First-principles data

Crystal & Space group & measured & Method & Bulk elastic modulus [GPa] \\
\hline
intermetallic CaIn & #221 & - & r²SCAN+rVV10 & 40 \\
Cu2Ti3O8 & C2/m & - & r²SCAN+U & 143 \\
rosiaite-type SrSb$_{2}$O$_{6}$ & - & - & r²SCAN+rVV10 & 106 \\
lanthanum zinc silicide (La$_{6}$ZnSi$_{2}$) & #189 & - & r2SCAN & 49 \\
Cu2 F1 O4 P1 & #15 & - & r²SCAN+U+rVV10 & 144 \\
A15 Nb3Ge & Pm-3n & - & r2SCAN & 184 \\
Ca3Bi2O & Cmcm & - & r²SCAN+rVV10 & 46 \\
hafnium tin oxide (Hf$_{5}$Sn$_{3}$O) & #193 & - & r2SCAN & 141 \\
intermetallic Fe$_{2}$Ir & #139 & - & r2SCAN & 221 \\
Ba1 P2 Si1 & #15 & - & r²SCAN+rVV10 & 60 \\
tetragonal Mg$_{2}$TiO$_{4}$ & - & Mg2TiO4 (alloy, Fd-3m): bulk modulus 175 GPa (synchrotron XRD in diamond-anvil cell to 14.9 GPa) & r²SCAN+U & 160 \\
intermetallic TiRhZn & #164 & - & r2SCAN & 172 \\
P2 S4 Sc5 & #12 & - & r2SCAN & 86 \\
intermetallic Ti$_{2}$Pd$_{3}$ & #63 & - & r2SCAN & 171 \\
CrFeSi2 & P21 & - & r2SCAN & 183 \\
TiNi6Si & P4/mmm & - & r2SCAN & 227 \\
copper chromium oxide (CuCr$_{2}$O$_{4}$) & #141 & bulk modulus 152 GPa (powder, 300 K, diamond-cell X-ray diffraction in helium) & r²SCAN+U & 189 \\
Zr4AgIn3 & I4/mmm & - & r2SCAN & 103 \\
Hf4RhHg & P4/mmm & - & PBEsol & 140 \\
neodymium indium niobium oxide (Nd$_{2}$InNbO$_{7}$) & #74 & - & r²SCAN+rVV10 & 177 \\
Cs1 Se3 Te1 & #14 & - & r²SCAN+rVV10 & 19 \\
LiBS2 & I-42d & - & r2SCAN & 74 \\
FeCo2B & Pnma & - & r2SCAN & 233 \\
ZrSiTe & P4/nmm & bulk modulus 40.9 GPa (single crystal, high-pressure single-crystal X-ray diffraction) & LDA & 81 \\